Computed values

r2SCAN+rVV10 gives Mg2SnMoSe6 (space group No. 1) a mass per unit volume of 5.10 g/cm³, a decomposition energy (negative if stable) of 58 meV atom⁻¹, a cohesive energy of the solid of 3.82 eV per atom and a DOS(E_F) of 0.02 per eV per atom.

r2SCAN+rVV10 gives LaAgMgSe3 (space group P63/mmc) a volume per atom of 25 Å^3/atom.

DFT-r2SCAN gives Zr2GeO2 (space group No. 2) a formation enthalpy of -2.5 eV per atom.

r2SCAN+U predicts that YCrSbO6 (space group Cc) has a stabilization energy of the best altermagnetic state over the best non-altermagnetic state of -2.2 meV per magnetic atom.

r2SCAN+rVV10 predicts that ScNi3 (space group No. 221) has a largest atomic magnetic moment of 0.30 Bohr magnetons, a saturation magnetic polarisation J_s of 0.15 T, a modulus of the electron spin polarization P(E_F) of 78 % and an energy by which FM order is favored over the best competing order of 19.4 meV per magnetic atom.

DFT-r2SCAN gives Sm2Mn2Co15 (space group No. 166) a volume per atom of 13 Å^3/atom.

DFT-r2SCAN gives V4MnFe2 (space group No. 65) a B_0 of 90 GPa.

BEEF-vdW gives MnWO4 (manganese tungstate) (space group No. 8) a volume per atom of 12 Å^3/atom. Experimentally, MnWO4 (P2/c) has a volume of 11.50 Å³/atom (diffraction).

derived from DFT (r2SCAN) gives Cs3RbPb2Sn2 (space group No. 5) (start: r²SCAN) a r²SCAN bandgap before the G₀W₀ correction of 0.99 eV.

r2SCAN+rVV10 gives Cu2Sb (space group Fm-3m) (no spin) a volume per atom of 18 Å^3/atom. In experiments on Cu2Sb (P4/nmm), the volume is 16.28 Å³/atom (diffraction).

HSEsol predicts that BaZn2P2 (space group I4/mmm) has a computed direct band gap of 0.78 eV, a bandgap calculated with spin–orbit coupling (SOC) of 0.33 eV, a mass per unit volume of 5.29 g/cm³ and a decomposition energy (negative if stable) of 26 meV atom⁻¹.

r2SCAN+rVV10 predicts that CdPb2As2 (space group No. 166) has a total magnetic moment per atom of 0.0 μ_B/atom.

r2SCAN+rVV10 gives Ag2ZnIn (space group Cmcm) a formation enthalpy of 0.0 eV per atom.

DFT-r2SCAN gives NiAs-type cobalt monoantimonide a mass per unit volume of 8.96 g/cm³, a decomposition energy (negative if stable) of 70 meV atom⁻¹ and a DOS(E_F) of 0.49 per eV per atom. In experiments on it, the density is 8.8 g/cm³.

DFT-r2SCAN predicts that MgCoRh2 (space group Fm-3m) has a volume per atom of 14 Å^3/atom.

DFT-r2SCAN predicts that Hf2Ni9Ge (space group No. 123) has a volume per atom of 12 Å^3/atom.

DFT-r2SCAN gives Sr2MoOS3 (space group No. 62) a largest atomic magnetic moment of 0.70 Bohr magnetons, a saturation magnetic polarisation J_s of 0.00 T and an energy by which FM order is favored over the best competing order of -19 meV per magnetic atom.

DFT-PBEsol gives MnThN3 (space group No. 221) a shear modulus G of 87 GPa and an elastic modulus of 235 GPa.

HSE06+D3 gives Fe8O9(OH)6 (space group No. 5) a volume per atom of 9 Å^3/atom.

DFT-r2SCAN gives TaNiB (space group Cmcm) a mass per unit volume of 12.63 g/cm³, a decomposition energy (negative if stable) of 31 meV atom⁻¹, a cohesive energy of the solid of 6.91 eV per atom and a DOS(E_F) of 0.33 per eV per atom.

r2SCAN+U predicts that AlCr4O12 (space group R3c) has a total magnetic moment per atom of 0.0 μ_B/atom.

r2SCAN+U predicts that Ca4NiO5 (space group C2/m) has a mass per unit volume of 3.89 g/cm³ and a decomposition energy (negative if stable) of 58 meV atom⁻¹.

r2SCAN+rVV10 predicts that ScAlP2 (space group No. 156) has a computed bandgap of 0.0 eV.

r2SCAN+rVV10 predicts that Sn2SiO4 (space group No. 3) has a mass per unit volume of 5.13 g/cm³, a decomposition energy (negative if stable) of 38 meV atom⁻¹ and a cohesive energy of the solid of 5.41 eV per atom.

DFT-r2SCAN gives the (105) surface of Zr2O2Te (space group I4/mmm) a WF of 3.5 eV.

HSE06+D3 gives MgGeO2(OH)2 (space group No. 4) a formation enthalpy of -1.8 eV per atom.

DFT-r2SCAN predicts that CrCoNiCuH4 (space group No. 119) has a formation enthalpy of 0.1 eV per atom.

DFT-r2SCAN predicts that FeRu (space group No. 194) (remark: not an altermagnet) has a current spin polarization P (maximized over direction) of 0.00 %, a largest altermagnetic splitting between spin-up and spin-down bands of 0.00 eV and an avg. altermagnetic splitting ΔE_avg of 0.000 eV.

r2SCAN+U predicts that VO (vanadium monoxide) (space group No. 131) has a formation enthalpy of -1.8 eV per atom. Experimentally, VO (face-centred cubic, Fm-3m) has a formation enthalpy of -431.8 kJ/mol, or -2.238 eV/atom (298 K).

r2SCAN+rVV10 gives LiO3 (lithium ozonide) (space group No. 63) a largest atomic magnetic moment of 0.29 Bohr magnetons, a saturation magnetic polarisation J_s of 0.00 T and an energy by which FM order is favored over the best competing order of -21 meV per magnetic atom.

the learned potential PET-MAD, at its own relaxed structure and not DFT's gives Sc2WN4 (space group No. 62) a volume V after geometry optimisation with a machine-learned force field of 13.09 Å^3/atom, a formation energy ΔE_f with structures relaxed and evaluated by a machine-learned interatomic potential of -1.465 eV per atom and a ML-potential decomposition energy (negative if stable, all structures relaxed with the same potential) of -29 meV atom⁻¹.

r2SCAN+rVV10 predicts that Mn2GeSe5 (space group No. 2) has a volume per atom of 22 Å^3/atom.